Computed values

HSEsol predicts that Ga$_{2}$Li$_{2}$SSe$_{3}$ in C2 has a mean atomic volume of 21.9 Å3/atom.
MACE-MPA-0 (machine-learned potential) predicts that LiO$_{2}$Y in R-3m has a mean atomic volume of 15.5 Å3/atom. When LiO2Y (P21/c) is measured, the volume is 12.87 Å³/atom (diffraction).
HSEsol+SOC gives Ti2Nb in Cmcm a mean atomic volume of 17.0 Å3/atom.
r2SCAN+SOC gives CuLiPt$_{2}$ in Pmmm a mean atomic volume of 13.5 Å3/atom.
AM05 gives D022 TaPd3 in I4/mmm a mean atomic volume of 14.9 Å3/atom. Experimentally, TaPd3 (I4/mmm) has a volume of 15.01 Å³/atom (diffraction).
PBEsol+D3 gives BCuS$_{2}$ in I-42d (+1.5% uniaxial strain parallel to [001]) a mean atomic volume of 13.8 Å3/atom.
DFT-LDA gives Cl$_{6}$InK$_{2}$Sc in R-3 a mean atomic volume of 27.8 Å3/atom.
r²SCAN predicts that CsNaH4N2 in Pm has a mean atomic volume of 16.4 Å3/atom.
r²SCAN predicts that IrMgPtTi in F-43m has a mean atomic volume of 15.1 Å3/atom.
r²SCAN predicts that Ag$_{3}$AuLa$_{2}$Si$_{4}$ in C222 has a mean atomic volume of 19.7 Å3/atom.
LAK predicts that fluorite-type In$_{2}$Pt ((111)-plane biaxial strain: +2.4%) has a mean atomic volume of 23.8 Å3/atom. Measurements on unstrained In2Pt (Fm-3m) find a volume of 21.37 Å³/atom (diffraction).
GGA-PBEsol predicts that Ga$_{2}$SbSe$_{4}$ in I4/m has a mean atomic volume of 25.0 Å3/atom.
PET-MAD-S 1.6 (machine-learned potential) predicts that Mo$_{6}$NbTa in P4/mmm has a mean atomic volume of 16.2 Å3/atom.
r²SCAN predicts that BeCd$_{4}$S$_{6}$Zn in Cm has a mean atomic volume of 22.1 Å3/atom.
GGA-PBEsol gives Mg$_{2}$S$_{2}$Se$_{3}$Zn$_{3}$ in R3m a mean atomic volume of 22.5 Å3/atom.
GGA-PBEsol predicts that AlN in P4$_{2}$/mnm (-1.5% uniaxial strain parallel to [110]) has a mean atomic volume of 10.8 Å3/atom. In experiments on unstrained AlN (P63mc), the volume is 10.43 Å³/atom (diffraction).
PET-OMAD-S (machine-learned potential) gives HgMgS$_{3}$Zn in Imm2 a mean atomic volume of 22.2 Å3/atom.
DFT-LDA gives CdF$_{6}$Pb in R-3 a mean atomic volume of 14.0 Å3/atom.
MACE-MPA-0 (machine-learned potential) gives AsGa$_{2}$In$_{2}$P$_{2}$Sb in P2 a mean atomic volume of 26.6 Å3/atom.
GGA-PBEsol gives BaSiZn in P6$_{3}$/mmc a mean atomic volume of 25.8 Å3/atom. Experiment gives it a volume of 26.90 Å³/atom (diffraction).
DFT-LDA gives Ag$_{3}$KSe$_{4}$Zr in P-43m (+1.6% uniaxial strain parallel to [110]) a mean atomic volume of 27.8 Å3/atom.
LAK predicts that cubic perovskite KO$_{3}$Ta has a mean atomic volume of 12.9 Å3/atom. Measurements on it find a volume of 12.69 Å³/atom (298 K, diffraction).
r²SCAN predicts that Ca2CdO3 in Immm has a mean atomic volume of 14.3 Å3/atom.
r²SCAN gives CsCl-type AlY a mean atomic volume of 23.4 Å3/atom.
GGA-PBEsol gives Mg$_{2}$STe in P3m1 (under an applied pressure of 4 GPa) a mean atomic volume of 25.4 Å3/atom.
GGA-PBEsol gives Ag$_{2}$Rh$_{3}$Zn in P4/mmm a mean atomic volume of 14.5 Å3/atom.
HSE predicts that Al$_{3}$As$_{2}$GaPSb in Pm ((001)-plane biaxial strain: +0.5%) has a mean atomic volume of 24.0 Å3/atom.
vdW-DF-C09 predicts that L12 NiPt$_{3}$ in Pm-3m has a mean atomic volume of 14.0 Å3/atom.
DFT-LDA predicts that Hg$_{2}$MgS$_{6}$Zn$_{3}$ in P3m1 has a mean atomic volume of 21.1 Å3/atom.
vdW-DF gives MoS$_{2}$ in R-3m a mean atomic volume of 19.9 Å3/atom. In experiments on MoS2 (R3m), the volume is 17.73 Å³/atom (diffraction).
PBEsol+D3 predicts that CdHgMg$_{2}$Se$_{4}$ in I-4 has a mean atomic volume of 26.8 Å3/atom.
r²SCAN predicts that YP5 in P21/m (-0.8% uniaxial strain along [010]) has a mean atomic volume of 20.4 Å3/atom.